Simulation summary

| compound | space group | system | experimental value | theory | remark | result |
|---|---|---|---|---|---|---|
| manganese selenide | R-3m, no. 166 | (0001) biaxial strain, ε_∥ = +1.5%, ε_⊥ = 0 | - | AM05+U | - | maximum site-projected spin moment 4.487 Bohr magnetons |
| CdPbSeTe | Pmm2, no. 25 | - | - | PBE+D3(BJ) | - | calculated electronic band gap 0.43 eV |
| A15 Ti3Hg | Pm-3n, no. 223 | - | volume 17.44 Å³/atom (diffraction) | LAK | - | volume per atom 18.0 A^3/atom |
| Ta2Co | I4/mcm | -2% biaxial strain in the (001) plane | - | PBE | - | average DOS within approximately ±0.2 eV of the Fermi level 0.852 states/eV per atom; total energy per atom referenced to zero strain 17.25 meV per atom; ⟨σ_∥⟩ (tension positive) -8.956 GPa |
| zirconium iron arsenide (Zr5Fe4As4) | R3m, no. 160 | - | - | PBE | - | a-axis length 4.133 Å; unit cell dimension c 45.29 Å |
| zinc-blende gallium arsenide | - | +1% biaxial strain parallel to (001) | - | rev-vdW-DF2 | - | total energy per atom referenced to zero strain 1.482 meV per atom; ⟨σ_∥⟩ (tension positive) 0.992 GPa |
| zirconium germanate | P4/mmm, no. 123 | - | - | rigid-ion Morse (force field) | - | lowest ω_opt(Γ) (< 0 if imaginary) -158.4 1/cm |
| In2Ge2O5 | P-3m1, no. 164 | - | - | vdW-DF-cx | - | calculated electronic band gap 0.27 eV |
| Fe-Co-Ni compound Fe3CoNi8 | Pmmm, no. 47 | -0.75% biaxial strain parallel to (100) | - | MACE-MPA-0 (machine-learned potential) | - | total energy per atom referenced to zero strain 1.128 meV per atom; ⟨σ_∥⟩ (tension positive) -2.204 GPa |
| Cs3CoF6 | Fm-3m | - | - | PBE | not the ground state | density 4.314 g/cc; mean distance to the closest neighbouring atom 2.335 Å; a-axis length 9.583 Å; average nearest-neighbor distance at the 6-coordinate Co site 1.954 Å |
| HfSSe | P3m1 | -1.5% uniaxial strain along [0001] | - | LDA | - | total energy per atom referenced to zero strain 1.172 meV per atom; uniaxial stress (+ tensile, − compressive) -0.805 GPa |
| tantalum niobium carbide (TaNb2C3) | I4/mmm, no. 139 | - | - | PET-OMAD-S (machine-learned potential) | - | enthalpy of formation -0.65 eV/atom |
| sodium manganese indium selenide (NaMn2InSe4) | I-42m, no. 121 | - | - | PBE+U | - | volume per atom 29.1 A^3/atom |
| Ca-Bi-Pb compound CaBi2Pb | P4/mmm, no. 123 | ε = +1% along [100], all other strain components zero | - | TPSS | - | average DOS within approximately ±0.2 eV of the Fermi level 0.585 states/eV per atom; mean Fermi velocity ⟨v_F⟩ 6.880 10⁵ m/s; total energy per atom referenced to zero strain 0.378 meV per atom; uniaxial stress (+ tensile, − compressive) 0.491 GPa |
| marcasite-type osmium diphosphide | - | -1% uniaxial strain parallel to [100] | OsP2 (Pnnm): a = 5.101, b = 5.902, c = 2.918 Å (on the paper's own axes); unstrained OsP2 (loellingite, Pnnm): density 9.531 g/cm³ (298 K) | PBEsol | - | a-axis length 5.043 Å; lattice constant b 5.902 Å; unit cell dimension c 2.921 Å; density 9.631 g/cc; mean distance to the closest neighbouring atom 2.267 Å; minimum distance from Os to its nearest neighbors 2.337 Å |
| carbon | R-3m, no. 166 | +1% uniaxial strain parallel to [1-100] | unstrained C (diamond, Fd-3m): band gap 5.48 eV (CVD) | LDA | - | calculated electronic band gap 0.00 eV |
| Cu4ICl3 | P-43m, no. 215 | -2% biaxial strain parallel to (111) | - | r2SCAN | - | lowest ω_opt(Γ) (< 0 if imaginary) 29.79 1/cm |
| lithium strontium germanide (LiSr2Ge3) | Pnnm, no. 58 | ε = -3% along [010], all other strain components zero | - | PBE | - | calculated electronic band gap 0.00 eV |
| Al4P2AsSb | Cm, no. 8 | - | - | GFN1-xTB (tight binding) | without LO-TO splitting | ω_max(Γ) 426 1/cm |
| hexagonal diamond tin | P6_3/mmc, no. 194 | - | - | AM05 | - | C44 19.39 GPa |
| silicon carbide | P-6m2, no. 187 | - | SiC (R3m): volume 10.36 Å³/atom (diffraction) | SCAN | - | volume per atom 10.9 A^3/atom |
| boron phosphide | P6_3/mmc, no. 194 | - | BP (F-43m): shear modulus 157 GPa (polycrystal, derived from nanoindentation modulus and X-ray bulk modulus), Young's modulus 324 GPa | rev-vdW-DF2 | doubtful | shear modulus (VRH average) 48.32 GPa; E_VRH 118.6 GPa; C11 405.0 GPa; C12 113.2 GPa; C13 -0.69 GPa; C33 29.88 GPa |
| Ir-Ag-Cu-In compound IrAgCuIn | Pmmm, no. 47 | -2.25% biaxial strain parallel to (001) | - | LDA | - | average DOS within approximately ±0.2 eV of the Fermi level 0.272 states/eV per atom; mean Fermi velocity ⟨v_F⟩ 6.656 10⁵ m/s |
| ZrSSe | - | sheet | - | GLLB-SC | - | hole conductivity effective mass (directional harmonic mean) 0.268 mₑ |
| FePtPdNi | Pmmm | - | - | PET-OMat-S (machine-learned potential) | without LO-TO splitting | ω_max(Γ) 224 1/cm |
| scandium indium aluminum nitride (Sc2InAl2N5) | I4/mmm, no. 139 | ε = +2% along [001], all other strain components zero | - | r2SCAN | - | calculated direct gap E_g,dir 1.226 eV |
| lead tin titanium oxide (Pb2SnTiO6) | Imm2, no. 44 | - | - | rSCAN | doubtful: it includes the strain energy of another functional's geometry | enthalpy of formation -2.10 eV/atom |
| GeSi4C5 | Cm, no. 8 | - | - | PBE | - | calculated electronic band gap 1.42 eV |
| vacancy-ordered double perovskite cesium hexachlorostannate | - | -2% biaxial strain parallel to (110) | - | PBE | - | effective mass of electrons 0.66 mₑ |
| yttrium scandium indium nitride (YSc2InN4) | I-4m2, no. 119 | (001) biaxial strain, ε_∥ = +2%, ε_⊥ = 0 | - | PBE | - | effective mass of electrons 0.33 mₑ |
| Ru-Co compound Ru4Co3 | R3, no. 146 | at 10 GPa | - | PBE | - | a-axis length 6.808 Å; unit cell dimension c 6.282 Å; density 11.48 g/cc; mean distance to the closest neighbouring atom 2.513 Å |
| Si2GeN4 | P2_1/m, no. 11 | -2% uniaxial strain parallel to [010] | - | PBE | - | effective mass of electrons 0.53 mₑ |